First-principles data

SrCuSb (P4/nmm) by LDA => electronic DOS in a window of about ±0.2 eV centered on the Fermi energy 0.156 states/eV per atom, Poisson's ratio from the Hill-averaged bulk and shear moduli 0.276, isotropic aggregate VP 3.987 km s⁻¹, S-wave velocity of the polycrystalline material 2.220 km s⁻¹, Debye characteristic temperature from elastic data 255.5 K [expt.: SrCuSb (P63/mmc): longitudinal speed of sound = 4.237 km/s (polycrystal, 295 K, ultrasonic pulse), transverse speed of sound = 2.5 km/s (polycrystal, 295 K, ultrasonic pulse), Debye temperature = 279 K (polycrystal, from elastic constants, from room-temperature ultrasonic sound velocities)]
Ni2Cu3 (Immm), +2% (100) biaxial strain by HISS (remark: doubtful: the cells may be in different spin or electronic states, so their differences needn't come from the stated change) => electronic DOS in a window of about ±0.2 eV centered on the Fermi energy 0.245 states/eV per atom, spin polarization near the Fermi level -13.68 %, maximum local spin moment 0.978 μ_B, strain energy 42.23 meV/atom
In8P3Sb5 (P3m1) by PBEsol+D3(BJ) (remark: doubtful: it includes the strain energy of another functional's geometry) => ΔEf 0.01 eV/atom
CoNi4Al5 (P3m1), -2.4% biaxial strain in the (0001) plane by GGA-PBEsol => total magnetic moment per atom 0.12 Bohr magnetons per atom
MgScAl6 (P4/mmm), +1% equibiaxial strain in (001), other strain components zero by WC => calculated band-gap energy 0.00 eV
ScCoSiC (Pmc2_1) by GGA-PBEsol => ΔEf -0.19 eV/atom
Pt5Ag3 (R-3m) by EAM (force field) => elastic constant C44 54.14 GPa, Poisson's ratio from the Hill-averaged bulk and shear moduli 0.376, isotropic aggregate VP 4.214 km s⁻¹, S-wave velocity of the polycrystalline material 1.878 km s⁻¹, Debye characteristic temperature from elastic data 255.1 K
Mo10B4AsP (I422), -2% uniaxial strain along [100] by PET-OMAD-S (machine-learned potential) => strain energy 4.723 meV/atom, σ (uniaxial, tension positive) -6.089 GPa